DFT results

We ran rev-vdW-DF2 on CrPTe3 (C2/m) (+2% (001) biaxial strain) and found that its net magnetic moment μ is 0.54 μB/atom. We ran LDA on CrB-type manganese monoboride (under biaxial strain of +1.6% in the (010) plane, other dimensions fixed) (remark: doubtful: the pseudopotential, basis or grid may have caused an error) and found that its net magnetic moment μ is 0.92 μB/atom. In the lab, unstrained MnB (Cmcm) shows a saturation moment per atom of 0.77 μB (10 K, vibrating-sample magnetometry). When USn (R-3m) is calculated with WC, the net magnetic moment μ is 0.99 μB/atom. When C14H22CuN4 (P-1) is calculated with optB88-vdW+U, the net magnetic moment μ is 0.02 μB/atom. When FeCo6Pt7 (C2/m) (+1% (001) biaxial strain) is calculated with PBEsol, the net magnetic moment μ is 1.18 μB/atom. We ran rVV10 on C14H8Fe2N6O4S4 (P-1) (at 8 GPa) and found that its net magnetic moment μ is 0.05 μB/atom. We ran DD-RSH-CAM on anhydrous copper nitroprusside (FeCuC5N6O) and found that its net magnetic moment μ is 0.07 μB/atom. We ran PBEsol+SOC on Fe2Ru9Cu (P4/mmm) (+1.5% (001) biaxial strain) and found that its net magnetic moment μ is 0.09 μB/atom. When a sheet of CrOCl (+0.5% uniaxial strain in its plane, at right angles to a shortest lattice vector) is calculated with HSE06, the net magnetic moment μ is 1.00 μB/atom. We ran WC on CrCo4 (I4/m) (remark: doubtful: the run may have ended in a false, metastable or unconverged electronic or spin state) and found that its net magnetic moment μ is 0.00 μB/atom. When NiCo5Ge3 (P6_3/mcm) (at 2 GPa) is calculated with MS-B86bl (remark: doubtful: the run may have ended in a false, metastable or unconverged electronic or spin state), the net magnetic moment μ is 0.27 μB/atom. When Pt7Ni (Fm-3m) is calculated with PBEsol, the net magnetic moment μ is 0.23 μB/atom.